Formula & Symmetry & System & Theory & Result & experiment \\
\hline
orthorhombic CdP$_2$ & - & $\mathrm{Zn_{P}}$ center (site 2 of 2), 1 in 16 & PBEsol & theoretical largest gap near E$_F$ 0.563 eV; theoretical energy gap between occupied and unoccupied states 0.000 eV & undoped CdP2 (P43212): band gap 2.02 eV (single crystal, 293 K) \\
SrPtWO$_6$ & P312, trigonal & neutral $\mathrm{V_{O}}$ center, 27-atom cell & PBEsol & theoretical largest gap near E$_F$ 1.847 eV; theoretical energy gap between occupied and unoccupied states 1.847 eV & - \\
CuGaSi$_2$O$_6$ & R3, rhombohedral & neutral $\mathrm{V_{O}}$ center (next to 1 Ga and 2 Si), 40-atom cell & r2SCAN & theoretical largest gap near E$_F$ 1.220 eV; theoretical energy gap between occupied and unoccupied states 1.220 eV & - \\
TlCdZrF$_7$ & Cmcm, orthorhombic & neutral $\mathrm{Tl_{Zr}}$ center, 40-atom cell & HSE06 & theoretical largest gap near E$_F$ 3.930 eV; theoretical energy gap between occupied and unoccupied states 0.392 eV; total magnetization of the cell 1 μ_B; maximum spin magnetic moment on a single atom 0.231 μ_B & - \\
InGa$_5$Al$_2$N$_8$ & P-4m2, tetragonal & - & PBE0 & theoretical largest gap near E$_F$ 3.801 eV; theoretical energy gap between occupied and unoccupied states 3.801 eV & - \\
Sr$_3$CaO$_4$ & Cmmm, orthorhombic & $\mathrm{Ba_{Ca}}$ center, 1 in 4 & HSE06 & theoretical largest gap near E$_F$ 4.593 eV; theoretical energy gap between occupied and unoccupied states 4.593 eV & - \\
triclinic CaSi$_2$O$_5$ & - & vanadium-for-silicon substitution (site 5 of 5), 1 in 8 & DD-RSH-CAM & theoretical largest gap near E$_F$ 6.827 eV; theoretical energy gap between occupied and unoccupied states 6.827 eV; total magnetization of the cell 1 μ_B; maximum spin magnetic moment on a single atom 0.986 μ_B & - \\
Ca$_4$SeTe$_3$ & Cmmm, orthorhombic & $\mathrm{I_{Se}}$ center, 1 in 4 & HSE06 & theoretical largest gap near E$_F$ 2.372 eV; theoretical energy gap between occupied and unoccupied states 0.000 eV & - \\